Calculated properties

[r2SCAN+rVV10 with HSE06 band edges] Fd-3m La2Hf2O7(110) on I-42d CuAlS2(110): valence band offset Ev(La2Hf2O7) − Ev(CuAlS2) = -1.51 eV, conduction band offset Ec(La2Hf2O7) − Ec(CuAlS2) = 1.25 eV
[r²SCAN] trigonal Ti7SnO (space group P3m1): ρ_calc = 5.45 g/cm³, decomposition energy (negative if stable) = 61 meV per atom, atomization energy per atom = 5.10 eV/atom, DOS(EF) = 0.85 per eV per atom
[r2SCAN+rVV10 with HSE06 band edges] Pm-3m ScPt3(100)/Fm-3m SrO(100) (remark: this method failed a lab check: a barrier's change between two metals on one substrate): electron barrier height = 2.73 eV, hole barrier height = 2.04 eV
[r2SCAN+rVV10 with HSE06 band edges] Fm-3m BaS(100)/Fm-3m RbI(100) stack: valence band offset Ev(BaS) − Ev(RbI) = 0.638 eV, conduction band offset Ec(BaS) − Ec(RbI) = -0.902 eV
[r2SCAN+rVV10] Fm-3m TiN(100)/Fm-3m SnF3(100) stack (remark: this method failed a lab check: work of separation): interface separation energy = 1.59 J m⁻²
[r2SCAN+rVV10 with HSE06 band edges] Fm-3m SrS(100) on I4/mcm KN3(001): valence band offset Ev(SrS) − Ev(KN3) = 1.98 eV, conduction band offset Ec(SrS) − Ec(KN3) = -0.128 eV
[HSE06 with spin–orbit coupling] MgSeTe (Te content 25%)/MgTe interface grown on Zn0.625Cd0.375Te(001): conduction band offset Ec(MgTe) − Ec(MgSe0.75Te0.25) = 0.633 eV, valence band offset Ev(MgSe0.75Te0.25) − Ev(MgTe) = -0.404 eV, calculated band gap of MgSe0.75Te0.25 = 2.79 eV, calculated band gap of MgTe = 3.02 eV
[r2SCAN+rVV10] Fm-3m Ag(100) on Fm-3m ScB12(100), fit 2: shortest film–substrate distance = 2.26 angstrom
[r2SCAN+rVV10 with HSE06 band edges] Pb(111) contact to single-layer PtTe2 (remark: this method failed a lab check: a barrier's change between two contacts, against spectra): electron barrier height = 0.615 eV, hole barrier height = 0.0361 eV
[r2SCAN+rVV10 with HSE06 band edges] Fm-3m Xe(100)/P-62m CaAgP(10-10) stack: valence band offset Ev(Xe) − Ev(CaAgP) = -5.89 eV, conduction band offset Ec(Xe) − Ec(CaAgP) = 0.933 eV
[r2SCAN+rVV10] hexagonal tellurium(VI) oxide (TeO3) (space group P6322): mean atomic volume = 11 Å^3/atom; vs lab value: TeO3 (R-3c): volume 11.35 Å³/atom (diffraction)
[r2SCAN+rVV10] P6422 TaSi2(0001)/P63mc AlN(11-20) stack, fit 2 (remark: this method failed a lab check: work of separation): interface separation energy = 2.36 J m⁻²
[r2SCAN+rVV10] P42/mnm SnO2(100)/P-3m1 BaMg2Bi2(10-11) stack: interface separation energy = 1.05 J m⁻², shortest film–substrate distance = 1.96 angstrom, interface dipole potential = 2.00 eV
[r²SCAN] trigonal Sr9In3O2 (space group P-3m1): first-step mass gain due to Mg uptake = 1.9 %
[r²SCAN] film of Si0.5Y0.5O1.07N0.46 on 4H-SiC (remark: a learned potential made the glass): gate dielectric density = 4.00 g/cm³, optical permittivity of the dielectric = 3.57
[r2SCAN+rVV10] Pnma NaMgF3(101)/Pm-3m LaAlO3(100) stack: interface separation energy = 1.94 J m⁻², shortest film–substrate distance = 1.84 angstrom, interface dipole potential = -1.72 eV
[r2SCAN+rVV10] P4/mmm MnGa(001)/F-43m ZnS(100) stack: shortest film–substrate distance = 2.30 angstrom
[GGA-PBEsol] hexagonal YNiAl (space group P-62m), partner: Mg(0001): PBEsol-calculated adhesion work with the magnesium (0001) surface = 1.86 J m⁻²
[r2SCAN+rVV10] trigonal Sc2Ti5B8C3 (space group P-3m1): ΔEf = -1.0 eV/atom
[r2SCAN with hybrid band edges] film of Al0.5Y0.5O1.29N0.14 on GaN (remark: a learned potential made the glass; this method failed a lab check: barrier for electrons): conduction band offset Ec(Al0.5Y0.5O1.29N0.14) − Ec(GaN) = 1.73 eV
[r2SCAN+rVV10] I-42d CuGaS2(110)/C2221 Y3TaO7(100) stack: interface separation energy = 0.885 J m⁻², shortest film–substrate distance = 1.85 angstrom, interface dipole potential = 1.85 eV
[GGA-PBEsol] hexagonal CaIr2Be3 (space group P6/mmm): ΔEf = -0.4 eV/atom
[r2SCAN+rVV10 with HSE06 band edges] Fd-3m La2Sn2O7(100) on F-43m GaP(100): valence band offset Ev(La2Sn2O7) − Ev(GaP) = -2.91 eV, conduction band offset Ec(La2Sn2O7) − Ec(GaP) = -0.685 eV
[r2SCAN+rVV10] Fd-3m TiW(111) [bcc (111)]/Fm-3m Cs2TeBr6(111) stack: shortest film–substrate distance = 2.55 angstrom, interface dipole potential = -0.938 eV